formula, space group, case, theory, remark, result, observed
tetragonal CaNi4Al8, "I4/mmm, No. 139", -, PBE, -, average volume per atom 14.5 Å3/atom, -
hexagonal MnPtGa, "P6_3/mmc, No. 194", +1% uniaxial strain along [1-100], PBEsol, -, cell length a 4.321 Å; cell length c 5.325 Å; ρ_calc 12.43 g/cc; mean nearest-neighbour distance 2.542 Å; shortest Mn–X distance (X in the first shell) 2.663 Å; longest Mn–X distance (X = first-shell neighbor) 2.852 Å, "unstrained MnPtGa (P63/mmc): a = 4.331, c = 5.574 Å (300 K, neutron powder diffraction)"
rhombohedral In3GaN4, "R3m, No. 160", -, PBEsol, -, "C44 49.51 GPa; Poisson's ratio νH in the Hill approximation 0.322; empirical-model Hv 8.737 GPa; speed of sound (longitudinal, polycrystalline) 5.718 km s⁻¹; transverse elastic wave velocity in the polycrystal 2.928 km s⁻¹; Debye temperature derived from elastic moduli 400.8 K", -
hexagonal HfSSe, "P-6m2, No. 187", -, PBE+D3(BJ), -, average volume per atom 22.8 Å3/atom, -
SnBiSbTe4, -, "sheet, +1% biaxial strain in its plane", PBEsol, -, calculated band gap 0.57 eV, -
chalcopyrite ZnGeAs2, "I-42d, No. 122", -, HSE06@PBE, -, calculated band gap 0.92 eV, "band gap 1.15 eV (chalcopyrite, 300 K)"
tetragonal Ba3RuMnO7, "I4mm, No. 107", -, PBE+U, -, cell length a 4.064 Å; cell length c 21.32 Å, -
rock-salt InN, -, -, r²SCAN+rVV10, -, calculated band gap 0.48 eV, "InN (phase not stated): band gap 0.7 eV (approximate, revised value)"
arsenopyrite (FeAsS), -, "+2% biaxial strain in the (100) plane, other dimensions held", PET-MAD-S 1.6 (machine-learned potential), -, strain-induced change in total energy 13.45 meV per atom; mean in-plane stress σ∥ (positive = tensile) 7.187 GPa, -
monoclinic TaNbP2O10, "Pm, No. 6", -, PBEsol, -, conduction-band effective mass 2.66 m0, -
monoclinic Ir2PtNiSi4, "Pm, No. 6", -, PBE, doubtful: it includes the strain energy of another functional's geometry, ΔHf -0.63 eV per atom, -
L12 Pt3Sn, "Pm-3m, No. 221", -, PET-OMAD-S (machine-learned potential), -, average volume per atom 16.0 Å3/atom, volume 16.00 Å³/atom (diffraction)
Pb4Sn3Te7, C2/m, -, PBE, -, average volume per atom 34.3 Å3/atom, -
orthorhombic HfZr3O8, "Amm2, No. 38", -, PBEsol, -, cell length a 3.579 Å; cell length b 7.155 Å; cell length c 10.33 Å; ρ_calc 7.285 g/cc; mean nearest-neighbour distance 2.071 Å; shortest Zr–X distance (X in the first shell) 2.074 Å, -
trigonal LiBS2, "P3m1, No. 156", +2% uniaxial strain along [0001], PBEsol, -, conduction-band effective mass 0.39 m0, -
trigonal K3Sb2Cl9, "P321, No. 150", -, PBEsol, -, conduction-band effective mass 0.91 m0, -
Cu2InAlO4, R-3m, -, MACE-MPA-0 (machine-learned potential), -, average volume per atom 12.3 Å3/atom, -
TiSiC2, Cm, -1.6% biaxial strain in the (001) plane, r2SCAN, doubtful, conduction-band effective mass 0.56 m0, -
orthorhombic Sr2TaVO7, "Cmcm, No. 63", -, PBE+U, -, magnetization M 0.00 μ_B/atom, -
WTe2, -, free-standing 2D crystal, PBE, -, VBM depth below vacuum 4.70 eV, -
WVS4, P-6m2, -3% biaxial strain in the (0001) plane, PBE+D3(BJ), -, mean density of states in a window of roughly ±0.2 eV centred on EF 0.373 states/eV per atom; spin polarization near EF -16.56 %; highest spin magnetic moment among all atomic sites 0.505 Bohr magnetons; strain-induced change in total energy 27.06 meV per atom; mean in-plane stress σ∥ (positive = tensile) -8.732 GPa, -
δ-TiH2, Fm-3m, -1.2% uniaxial strain along [111], r2SCAN, -, lowest ω_opt(Γ) (< 0 if imaginary) 1079 cm^-1, -
hexagonal MoReS4, "P-6m2, No. 187", on the lattice of MoReSe4, r²SCAN+rVV10, -, mean density of states in a window of roughly ±0.2 eV centred on EF 0.434 states/eV per atom, -
tetragonal KYIrO4, "I4mm, No. 107", -, SevenNet-l3i5 (machine-learned potential), -, average volume per atom 13.6 Å3/atom, -